DFT (r2SCAN) run on ordered Mg0.5Hg0.5S in I41/amd finished: volumetric mass density = 6.087 g cm⁻³, ⟨d_NN⟩ = 2.630 Å, a = 5.286 Å, c = 11.29 Å, mean Hg-site bond distance (CN = 6) = 2.774 Å
r2SCAN+D3(BJ) run on SiO2 in Ibam (remark: without LO-TO splitting) finished: highest Γ-point phonon frequency = 1239 cm^-1; vs measured: SiO2 (rutile (stishovite), P42/mnm): highest zone-centre phonon = 967 cm⁻¹ (Raman scattering)
DFT (PBEsol) run on CrB-type HfAl finished: volume per atom = 18.5 Å³ per atom
DFT (PBEsol) run on Hf2TiSb in P4/mmm finished: heat of formation = -0.33 eV per atom
hybrid DFT (HSE06) run on CaCd2ZnSe4 in R3m, under 1 GPa finished: volume change = -2.052 %
PET-OMat-S (machine-learned potential) run on YZrGe in P4/nmm finished: elastic modulus C44 = 45.31 GPa, Voigt-Reuss-Hill Poisson ratio ν_VRH = 0.289, polycrystalline longitudinal sound velocity = 4.552 km s⁻¹, v_t (polycrystal) = 2.480 km s⁻¹, Debye temperature derived from elastic moduli = 288.8 K
SOGGA11 run on Nb4Au in I4/m finished: volume per atom = 17.7 Å³ per atom
DFT (r2SCAN) run on Mg2CdSn2Te5 in R3m finished: volumetric mass density = 4.517 g cm⁻³, ⟨d_NN⟩ = 2.873 Å, a = 4.580 Å, c = 62.94 Å, mean Sn-site bond distance (CN = 4) = 3.123 Å